When hexagonal Hf3Zr3FeBi2 [P-62m] is calculated with PBEsol, the formation energy is -0.4 eV per atom. When tetragonal CaAg2Ge2 [I4/mmm] ((001) plane strained biaxially by +3%) is calculated with TM (remark: doubtful: the cell isn't fully relaxed), the volume is 20 Å³ per atom. In experiments on unstrained CaAg2Ge2 (I4/mmm), the volume is 20.49 Å³/atom (diffraction). When V3Cr4 [R-3] (+1% uniaxial strain along [0001]) is calculated with r2SCAN, the calculated band gap is 0.0 eV. When rhombohedral Ca2Ni6SiC [R-3m] is calculated with MACE-MPA-0 (machine-learned potential), the bulk modulus is 114 GPa. We ran r²SCAN+D3(BJ) on CIN [R3m] (at 1 GPa) and found that its hole mass (harmonic mean over directions) is 2.451 m_e. We ran WC on tetragonal Li4SnS4 [I-42m] and found that its lowest optical phonon at the zone centre (negative if imaginary) is 80.95 cm⁻¹. When GaAl3As2P2 [Pm] (-4.5% uniaxial strain along [010]) is calculated with PBEsol, the volume is 21 Å³ per atom. When monoclinic ordered Hf2.5Ti1.5W3 [Pm] is calculated with PBEsol+DMFT, the largest lasting moment of a d shell in the paramagnet is 0.322 μB, the largest instantaneous moment of a d shell is 1.653 μB and the mass enhancement of the quasiparticles is 1.079. When trigonal Zr2RhCu3Al2 [P3m1] is calculated with r²SCAN+SOC, the density of states within about 0.2 eV of the Fermi level is 0.538 states/eV per atom. We ran r2SCAN on MoP [P63/mmc] and found that its volume is 14 Å³ per atom. Experimentally, MoP (P-6m2) has a volume of 14.35 Å³/atom (diffraction). We ran r2SCAN on orthorhombic PbCdSn2Te4 [Imma] and found that its formation energy is -0.3 eV per atom. When BaLi2Pd [Cmcm] is calculated with PET-OMat-S (machine-learned potential), the shear modulus (Hill average) is 18.18 GPa, the Young's modulus (Hill average) is 43.44 GPa, the Poisson's ratio (Hill average) is 0.195, the longitudinal speed of sound in a polycrystal is 3.420 km/s, the transverse speed of sound in a polycrystal is 2.106 km/s and the elastic Debye temperature is 233.2 K. When trigonal Ti4FeAl2O [P-3m1] is calculated with r2SCAN, the density of states within about 0.2 eV of the Fermi level is 0.717 states/eV per atom, the spin polarisation near the Fermi level is 9.47 % and the largest spin moment on one atom is 2.037 μB. We ran rev-vdW-DF2 on monoclinic ordered GeS0.25Se0.5Te0.25 [Pm] and found that its shortest distance from S to its first shell of neighbours is 2.421 Å and its longest distance from S to its first shell of neighbours is 2.527 Å. We ran PBEsol on NiAs-type MgTe (uniaxial strain ε = +1% along [11-20]) and found that its volume is 26 Å³ per atom. In the lab, unstrained MgTe (P63mc) shows a volume of 32.42 Å³/atom (diffraction). When monoclinic C4H4Cl2HgN2 [C2/c] is calculated with HSE06+D3(BJ), the bulk modulus is 15 GPa.